[PBE0@PBE] AlIn2N3 (P-3m1): calculated energy band gap = 2.51 eV
[DFT (r2SCAN)] AlYLa2O6 (P-6m2), fixed La2ScAlO6 cell (remark: doubtful): direction-averaged hole mass mh (harmonic mean) = 2.169 m0
[MACE-MPA-0 (machine-learned potential)] CoAl7 (Pmmm): V/N = 15.1 Å³/atom
[DFT (LDA)] silver aluminium telluride (Amm2), external pressure of 0.5 GPa: DOS near EF (about ±0.2 eV) = 0.233 states/eV per atom, mean carrier speed at the Fermi energy = 9.394 10⁵ m/s
[PET-OMat-S (machine-learned potential)] VNb4N5 (P-6m2): V/N = 10.6 Å³/atom
[MACE-MPA-0 (machine-learned potential)] NbVMn2O6 (R3) (remark: not the ground state): lowest optical-branch frequency at the BZ center (negative for an imaginary mode) = 30.47 cm-1
[DFT (r2SCAN)] hexagonal-diamond germanium, external pressure of 4.5 GPa: lowest optical-branch frequency at the BZ center (negative for an imaginary mode) = 51.02 cm-1
[DFT-PBE] InCu2LaO4 (C2/m): a = 11.69 Å, unit-cell parameter b = 3.643 Å, c-axis lattice parameter = 6.256 Å, volumetric mass density = 5.636 g cm⁻³, mean nearest-neighbour distance = 1.945 Å, angle between the a and c axes of the conventional cell = 100.3 degrees
[DFT-PBEsol] TaTi3Si8 (Cm), ε_[010] = +3.6%, uniaxial: DOS near EF (about ±0.4 eV) = 0.342 states/eV per atom, E(ε) − E(0) = 14.41 meV/atom, longitudinal stress in uniaxial tension (+) or compression (−) = 8.831 GPa
[DFT-PBE] ordered Sn0.25Ge0.25Si0.5O2 (Cmmm), (001) biaxial strain, ε = -0.8%: a = 6.168 Å, unit-cell parameter b = 6.319 Å, c-axis lattice parameter = 5.825 Å, volumetric mass density = 5.493 g cm⁻³, mean nearest-neighbour distance = 1.838 Å, minimum distance from Sn to its nearest neighbors = 2.014 Å
[LAK] TiNb3Ru6Al2 (P-3m1) (remark: doubtful: it includes the strain energy of another functional's geometry): enthalpy of formation = -0.73 eV per atom
[SevenNet-0+D3(BJ) (machine-learned potential)] HfNbO4 (C2/m): lowest optical-branch frequency at the BZ center (negative for an imaginary mode) = 81.78 cm-1
[AM05] Ag2PbAsI (P3m1): direction-averaged hole mass mh (harmonic mean) = 0.249 m0
[optB88-vdW] ordered Ta0.25Nb0.75As0.5P0.5 (Pmm2), +2.4% strain along [001], no Poisson relaxation: DOS near EF (about ±0.2 eV) = 0.183 states/eV per atom
[PET-OMat-S (machine-learned potential)] CuIn (Pm-3m): V/N = 17.6 Å³/atom
[hybrid DFT (HSE06)] příbramite (copper antimony diselenide) (Pnma), (001) biaxial strain, ε = +1.5%: calculated minimum direct energy gap = 1.229 eV
[PBE+D4] ordered Ga0.5Al0.5N (Pmc21): V/N = 10.9 Å³/atom
[PET-OMAD-S (machine-learned potential)] HgCd2S2Te (P3m1): V/N = 27.8 Å³/atom
[DFT-PBEsol] Fe2RhAl (P4/mmm): enthalpy of formation = -0.16 eV per atom
[r2SCANh] WO3 (Ama2), on the lattice of CrO3: calculated energy band gap = 3.93 eV; vs observed: unstrained WO3 (P21/c): band gap 2.6 eV (bulk)
[DFT (r2SCAN)] Pb5C4Ge (P3m1), at 3 GPa: V/N = 20.3 Å³/atom
[optB88-vdW] titanic chloride (P2/c), fixed ZrCl4 cell: direction-averaged hole mass mh (harmonic mean) = 2.756 m0
[DFT-PBE] titanium orthosilicate (Cmmm), (001) biaxial strain, ε = +0.5%: conduction-band effective mass = 0.82 m0
[RPBE] ordered ZnS0.2Se0.6Te0.2 (Imm2), (001) biaxial strain, ε = -0.8%: E(ε) − E(0) = 0.622 meV/atom, mean biaxial stress (tension positive) = -0.541 GPa
[DFT-PBE] NiCo2Si6 (I4/mmm), (001) biaxial strain, ε = +2.4%: lowest optical-branch frequency at the BZ center (negative for an imaginary mode) = 128.6 cm-1
[DFT-PBE] Fe4Ni (R-3m), at 6 GPa (remark: doubtful): net magnetic moment μ = 1.23 μB per atom; vs observed: Fe0.8Ni0.2 (alloy) at ambient pressure: saturation moment per atom 2.22 μB
[DFT-PBE] clausthalite (lead(II) selenide), (111) biaxial strain, ε = -2%: V/N = 29.4 Å³/atom; vs observed: unstrained PbSe (Fm-3m): volume 28.67 Å³/atom (298 K, diffraction)
[GFN1-xTB (tight binding)] ordered Al0.5In0.5As (P-3m1), external pressure of 2 GPa: V/N = 20.7 Å³/atom
[DFT-PBE] In2GaAlSe6 (Cm): direction-averaged hole mass mh (harmonic mean) = 0.702 m0
[DFT-PBEsol] Mo2CrTaN4 (P-6m2), ε_[11-20] = -2.25%, uniaxial: mean transverse strain ε_trans = 0.513 %
[DFT-PBE] W3MoO12 (Pmm2), -3% biaxial strain in the (001) plane (remark: doubtful): conduction-band effective mass = 0.25 m0
[DFT-PBEsol] VYLi4O6 (C2): mean bond length between the V site and its 6 nearest neighbours = 1.897 Å